DFT results

With DFT-r2SCAN, we obtain for SrZn2AlGe [I4mm] an enthalpy of formation of -0.38 eV/atom.
With BLYP, we obtain for intermetallic LaZr2CoIr [Cmcm, no. 63] (remark: doubtful: it includes the strain energy of another functional's geometry) an enthalpy of formation of -0.63 eV/atom.
With MS0, we obtain for Ag2 Cu1 Sb1 Te4 [Cmmm, no. 65] an enthalpy of formation of -0.04 eV/atom.
With r2SCAN+rVV10, we obtain for Cu1 Lu1 N1 O1 [P4/mmm, no. 123] an enthalpy of formation of -1.48 eV/atom.
Calculations on yttrium molybdenum oxide (Y6MoO12) [R-3, no. 148] with DFT-r2SCAN yield an enthalpy of formation of -3.57 eV/atom.
With DFT-PBEsol, we obtain for Ba2Ag2Se3 [C2/m] an enthalpy of formation of -1.21 eV/atom.
With DFT-HSE06, we obtain for barium strontium platinum iodide (Ba3SrPt2I2) [Pm, no. 6] an enthalpy of formation of -1.26 eV/atom.
Calculations on ordered Sn0.5Ge0.25Si0.25 [I-42d, no. 122] with DFT-PBEsol yield an enthalpy of formation of 0.08 eV/atom.
Calculations on lutetium indium oxide (LuInO3) [Imma, no. 74] with LAK (remark: doubtful: it includes the strain energy of another functional's geometry) yield an enthalpy of formation of -2.79 eV/atom.
With r2SCAN+rVV10+SOC, we obtain for lead tin sulfide (PbSnS2) [R-3m, no. 166] an enthalpy of formation of -0.55 eV/atom.
With DFT (LDA), we obtain for intermetallic CrFeCoPb [F-43m, no. 216] an enthalpy of formation of 0.46 eV/atom.
In experiments on ZnN6 (phase not stated), the formation enthalpy is 52 kcal/mol (298.15 K). With WC, we obtain for zinc nitride (ZnN6) [C2, no. 5] (remark: doubtful: it includes the strain energy of another functional's geometry) an enthalpy of formation of 0.36 eV/atom.
With DFT (LDA), we obtain for intermetallic SrRu2Ga3 [P6/mmm, no. 191] an enthalpy of formation of -0.31 eV/atom.
With DFT-r2SCAN, we obtain for Al2 Ge1 Mg1 O6 [R3, no. 146] an enthalpy of formation of -2.80 eV/atom.
With DFT-HSE06, we obtain for MgCd2ZnS4 [Pm] an enthalpy of formation of -1.02 eV/atom.
With PET-OMAD-S (machine-learned potential), we obtain for sodium indium gallium telluride (Na2InGaTe4) [I-4, no. 82] an enthalpy of formation of -0.52 eV/atom.
In the lab, CaWO4 (I41/a) shows a formation enthalpy of -1645.2 kJ/mol (single crystal, 298 K). Calculations on calcium tungsten oxide (CaWO4) [P2/c, no. 13] with DFT-HSE06 yield an enthalpy of formation of -2.64 eV/atom.
Calculations on intermetallic Mo4WRu3 [P4/mmm, no. 123] with mBEEF yield an enthalpy of formation of 0.22 eV/atom.
Calculations on Be1 S2 Se2 Zn3 [Amm2, no. 38] with DFT-HSE06 yield an enthalpy of formation of -0.90 eV/atom.
With PET-OMat-S (machine-learned potential), we obtain for Pt3Ni2Au [P4/mmm] an enthalpy of formation of -0.05 eV/atom.
As measured, Pd2In3 (P-3m1) has a formation enthalpy of -285 kJ/mol (at 300 K, by direct drop calorimetry). Calculations on intermetallic Pd2In3 [P-3m1, no. 164] with DFT (LDA) yield an enthalpy of formation of -0.51 eV/atom.
With DFT-r2SCAN, we obtain for barium lead oxide (Ba2PbO4) [Pbam, no. 55] an enthalpy of formation of -2.15 eV/atom.
With AM05, we obtain for intermetallic Ca2AuAl7 [P-4m2, no. 115] (remark: doubtful: it includes the strain energy of another functional's geometry) an enthalpy of formation of -0.27 eV/atom.
With DFT-r2SCAN, we obtain for rhodium boride (Rh2B3) [P6_3/mmc, no. 194] an enthalpy of formation of -0.15 eV/atom.